Computed values

[PBEsol] Mg1 Pt1 (P2_13): volume = 15.9 Å³ per atom
[PBEsol] W (P6/mmm): volume = 16.1 Å³ per atom; vs experiment: W (Im-3m): volume = 15.85 Å³/atom (298 K, diffraction)
[PET-OMat-S (machine-learned potential)] C1 Nb1 V1 (P3m1): volume = 12.6 Å³ per atom
[MEAM (force field)] fcc Ir, -3% (001) biaxial strain: volume = 13.7 Å³ per atom; vs experiment: unstrained Ir (Fm-3m): volume = 14.15 Å³/atom (diffraction)
[PBEsol] sphalerite-type CdTe: volume = 34.2 Å³ per atom; vs experiment: volume = 34.01 Å³/atom (diffraction)
[PBE] argutite (GeO2): volume = 9.7 Å³ per atom; vs experiment: volume = 9.26 Å³/atom (diffraction)
[PBE] L12 ScAl3: volume = 17.3 Å³ per atom
[LDA] antiperovskite Lu3InN (Pm-3m): volume = 19.1 Å³ per atom; vs experiment: volume = 20.39 Å³/atom (diffraction)
[PBEsol] B6P (R-3m), -1.2% biaxial strain in the (0001) plane: volume = 8.5 Å³ per atom
[MACE-MPA-0 (machine-learned potential)] Ga1 N3 Sc2 (I4/mmm): volume = 11.1 Å³ per atom
[PET-OMAD-S (machine-learned potential)] Os (P63/mmc), at 1.5 GPa: volume = 13.8 Å³ per atom; vs experiment: Os (P63/mmc) at ambient pressure: volume = 13.99 Å³/atom (diffraction)
[PBE] InBN2 (P-4m2): volume = 10.1 Å³ per atom